Computed values

Crystal  Symmetry  System  measured  Functional  Remark  Calculated bandgap energy [eV]
CaNi5Si3 (calcium nickel silicide)  Cm, No. 8  -  -  DFT (r2SCAN)  -  0.00
LiRaSF  P4/nmm, No. 129  -  -  DD-r2SCANH with spin-orbit coupling  -  5.81
pyrochlore lutetium titanate  Fd-3m, No. 227  -  -  r2SCANh  -  4.05
KCdP7 (potassium cadmium phosphide)  R3, No. 146  -  -  hybrid DFT (HSE06)  -  2.20
Be2B2O5  Pna21, No. 33  -  -  DD-r2SCANH  -  12.05
Ac2PtGe (actinium platinum germanide)  Fm-3m, No. 225  -  -  DFT (r2SCAN)  -  0.00
CsKCuSb (cesium potassium copper antimonide)  Cmcm, No. 63  -  -  r2SCAN+rVV10  -  0.80
TmAu3 intermetallic  Pmmn, No. 59  -  -  DFT (r2SCAN)  4f levels left out  0.00
double perovskite Sr2ZnMoO6  I4/m, No. 87  -  band gap 2.7 eV (powder, diffuse reflectance)  r2SCANh  -  3.40
Na4NH2(NH2)  P1  -  -  DFT (r2SCAN)  -  2.18
PtGe2I6  Fdd2, No. 43  -  -  hybrid DFT (HSE06)  -  0.88
MgHfF6 (magnesium hafnium fluoride)  Fm-3m, No. 225  -  -  r2SCAN0  -  11.02
TlCu2S2 (thallium copper sulfide)  I4/mmm, No. 139  -  -  r2SCAN+rVV10  -  0.00
Li4MgAs2 (lithium magnesium arsenide)  R3m, No. 160  -  -  DFT (r2SCAN)  -  1.55
SrCuSeF  P4/nmm, No. 129  -  SrCuSeF (P4/nmm): band gap 2.8 eV (film, UV-vis-NIR optical transmission)  HSEsol  -  2.49
K2VAsO5  Pm  start: HSE06  -  GW (G0W0 from HSE06)  -  3.71
K2S2O7  Imm2  -  -  hybrid DFT (HSE06)  -  6.92
LiSnCl3 (lithium tin trichloride)  R3c, No. 161  -  -  hybrid DFT (HSE06)  -  4.59
TiPO4  I41/amd  -  -  DFT (r2SCAN)  -  0.81
CsCuCoF7 (cesium copper cobalt fluoride)  Pc, No. 7  -  -  r2SCAN+U  -  0.88
EuB2O3F2  P-3, No. 147  -  -  DFT (r2SCAN)  -  1.51
NaBaH3  Pm-3m  -  -  hybrid DFT (HSE06)  -  3.12
Ba2PtO2  I4/mmm  -  -  DD-r2SCANH with spin-orbit coupling  -  1.65
Cs2AuCl4 (cesium gold chloride)  Cmmm, No. 65  -  -  HSEsol  -  1.43